Ba₃C₃N₃Rh(0001) (P6₃/m) by r²SCAN => surface energy 0.59 J/m²
CaO₃Ti (R3̄) by HSE => calculated band gap 5.47 eV [observed: CaO3Ti (Pnma): band gap 3.3 eV (powder, diffuse reflectance)]